| Formula | Symmetry | System | Method | Remark | Result | lab value |
|---|---|---|---|---|---|---|
| barium strontium sulfide (BaSr2S3) | No. 164 | - | AM05 | doubtful: it includes the strain energy of another functional's geometry | formation energy -2.05 eV atom⁻¹ | - |
| barium lead hafnium oxide (BaPbHf2O6) | No. 123 | - | LDA | - | effective mass of electrons 0.85 m0 | - |
| LiMgCrF6 | P321 | - | PBE+U | - | magnetic moment 0.33 μB per atom | - |
| strontium lead tin oxide (Sr2PbSnO6) | No. 87 | - | GGA-PBEsol | - | V/N 13.9 Å³ per atom | - |
| gallium sulfide (GaS) | No. 187 | same cell size and shape as GaSe | CHGNet 0.3.0+D3(BJ) (machine-learned potential) | without LO-TO splitting | maximum zone-center phonon frequency (no LO-TO splitting) 224 cm^-1 | unstrained GaS (layered hexagonal, P63/mmc): highest zone-centre phonon 359 cm⁻¹ (Raman spectroscopy) |
| rhombohedral Ni3S2 | - | (11-20) in-plane biaxial strain of +1.2% | LDA | - | V/N 12.6 Å³ per atom | unstrained Ni3S2 (R32): volume 13.60 Å³/atom (diffraction) |
| tungsten molybdenum oxide (W2MoO9) | No. 65 | +1.12% shear deformation between [001] and [100] | PET-MAD-S 1.6 (machine-learned potential) | - | energy relative to the unstrained structure 0.359 meV/atom; τ_shear 0.686 GPa | - |
| titanium silicide (TiSi) | No. 65 | (001) in-plane biaxial strain of +2.25% | GGA-PBEsol | - | density of electronic states g(E) within roughly 0.2 eV on either side of the Fermi level 0.576 states/eV per atom; energy relative to the unstrained structure 9.608 meV/atom; average of the two in-plane principal stresses (tension taken as positive) 4.581 GPa | - |
| BP | P63/mmc | - | GGA-PBEsol | - | D_calc 3.426 g/cc; nearest-neighbor distance averaged over all atoms 2.164 angstrom; cell parameter a 3.043 angstrom; lattice parameter c 5.052 angstrom; minimum B–neighbor distance d_min 2.164 angstrom | BP (zincblende, F-43m): density 2.94 g/cm³ |
| palladium nickel germanide (PdNiGe) | No. 156 | - | r²SCAN | - | calculated energy band gap 0.00 eV | - |
| orthorhombic tridymite (SiO2) | No. 20 | (001) in-plane biaxial strain of -1% | GGA-PBEsol | - | energy relative to the unstrained structure 0.922 meV/atom; average of the two in-plane principal stresses (tension taken as positive) -0.582 GPa | - |
| lead vanadium oxide (PbVO3) | No. 221 | same cell size and shape as PbSbO3 | GGA-PBE | - | nearest-neighbor distance averaged over all atoms 2.287 angstrom; mean distance between the vanadium site and the 6 closest atoms 2.112 angstrom | - |
| silver gold nitride (AgAu2N) | No. 123 | +1% biaxial strain in (001), no Poisson relaxation | GGA-PBEsol | without LO-TO splitting | maximum zone-center phonon frequency (no LO-TO splitting) 474 cm^-1 | - |
| ordered Ga0.5Al0.5N | No. 156 | (0001) in-plane biaxial strain of -2% | r²SCAN | - | V/N 10.6 Å³ per atom | - |
| Ti3Co3Ge2Si | P-62m | - | GGA-PBEsol | - | cell parameter a 6.078 angstrom; lattice parameter c 3.657 angstrom; D_calc 7.007 g/cc; nearest-neighbor distance averaged over all atoms 2.420 angstrom | - |
| lithium tantalum oxide (LiTaO3) | No. 167 | [1-100] axis strained uniaxially by -0.75% | PW91 | - | V/N 10.9 Å³ per atom | unstrained LiTaO3 (R3c): volume 10.57 Å³/atom (293 K, diffraction) |
| ordered Ta0.75Nb0.25C | No. 47 | [001] axis strained uniaxially by -0.75% | GGA-PBE | - | cell parameter a 3.181 angstrom; b lattice parameter 4.466 angstrom; lattice parameter c 6.294 angstrom; D_calc 12.70 g/cc; nearest-neighbor distance averaged over all atoms 2.230 angstrom; smallest first-neighbour distance of tantalum 2.227 angstrom | - |
| calcium tantalum oxide (Ca3TaO4) | No. 221 | - | r²SCAN | - | polycrystalline longitudinal sound velocity 6.657 km/s; speed of sound (shear waves, polycrystal) 3.796 km/s; Debye temperature (elastic) 540.5 K | - |
| RuNbO4 | I-4m2 | - | GGA-PBEsol | - | density of electronic states g(E) within roughly 0.2 eV on either side of the Fermi level 0.585 states/eV per atom | - |
| Au-Ag-Sn compound Au5AgSn2 | No. 38 | at p = 5 GPa | GGA-PBEsol | - | V/N 17.8 Å³ per atom | - |
| tin oxide (SnO2) | No. 154 | same cell size and shape as TiO2 | rigid-ion Morse (force field) | - | C11 6.67 GPa; C12 3.04 GPa; C13 -1.40 GPa; C33 29.64 GPa; C44 0.77 GPa | - |
| Co-Cu-Ag compound CoCu2Ag | No. 10 | - | EAM (force field) | - | V/N 13.3 Å³ per atom | - |
| Sn2GePb | No. 156 | [0001] axis strained uniaxially by -2% | SCAN | - | density of electronic states g(E) within roughly 0.2 eV on either side of the Fermi level 0.166 states/eV per atom; average band velocity magnitude at E_F 3.954 10⁵ m/s; uniaxial stress (+ tensile, − compressive) -1.485 GPa | - |
| Al2NbSbO8 | No. 8 | - | optB88-vdW | - | effective mass of electrons 0.62 m0 | - |
| Hf2CN | No. 5 | (001) in-plane biaxial strain of +1.5% | PET-OMAD-S (machine-learned potential) | - | energy relative to the unstrained structure 7.725 meV/atom; average of the two in-plane principal stresses (tension taken as positive) 6.892 GPa | - |
| Ga2Se2Te | - | two-dimensional (2D) nanosheet | GGA-PBEsol | - | nearest-neighbor distance averaged over all atoms 2.602 angstrom; thickness t measured between outermost atomic centres 6.356 angstrom; cell parameter a 3.720 angstrom; mean distance between the gallium site and the 6 closest atoms 2.678 angstrom | - |
| PbZnSe2 | P3m1 | - | HSE06@PBE | - | calculated energy band gap 1.02 eV | - |
| tantalum nickel selenide (Ta2NiSe5) | - | two-dimensional (2D) nanosheet, biaxially strained in plane by +4.5% | GGA-PBE | - | energy relative to the unstrained structure 29.10 meV/atom; avg. in-plane σ_2D (tension > 0) 2.840 N/m | - |
| InGaBi2 | P4/mmm | +4.5% biaxial strain in the (001) plane | LDA | doubtful | average band velocity magnitude at E_F 9.910 10⁵ m/s | - |
| cesium lithium bismuth oxide (CsLiBi2O6) | No. 155 | - | SevenNet-0+D3(BJ) (machine-learned potential) | without LO-TO splitting | maximum zone-center phonon frequency (no LO-TO splitting) 578 cm^-1 | - |
| YSc4N5 | R-3m | +0.8% biaxial strain in the (10-10) plane | PET-MAD-S 1.6 (machine-learned potential) | - | V/N 12.1 Å³ per atom | - |
| Ru2Ni | P63/mmc | - | r²SCAN | - | density of electronic states g(E) within roughly 0.2 eV on either side of the Fermi level 1.057 states/eV per atom | - |